[PET-OMAD-S (machine-learned potential)] SrSnGe2 [P4/mmm], at 0.5 GPa: volume = 23.1 A^3/atom
[GGA-PBE] TiSi2C3 [I-4m2, tetragonal], biaxial ε_∥ = +2%, (001) plane: volume = 11.7 A^3/atom
[rev-vdW-DF2] TiO2 [P3221], +0.8% biaxial strain in the (0001) plane: volume = 19.4 A^3/atom [experimental value: unstrained TiO2 (P42/mnm): volume = 10.39 Å³/atom (diffraction)]
[GGA-PBEsol] CaCoF4 [Cmmm, orthorhombic]: volume = 13.5 A^3/atom
[PBE+D3(BJ)] TaWS2Se2 [P3m1, trigonal]: volume = 19.3 A^3/atom
[GGA-PBEsol] HfTi2NiSi4 [Pm], -1.5% uniaxial strain along [001]: volume = 14.4 A^3/atom
[LDA] ordered Sn0.5Ge0.5 [I-4m2, tetragonal], uniaxial [110] strain of +1%: volume = 22.7 A^3/atom
[GGA-PBE] B1 NaH: volume = 14.1 A^3/atom [experimental value: volume = 14.53 Å³/atom (diffraction)]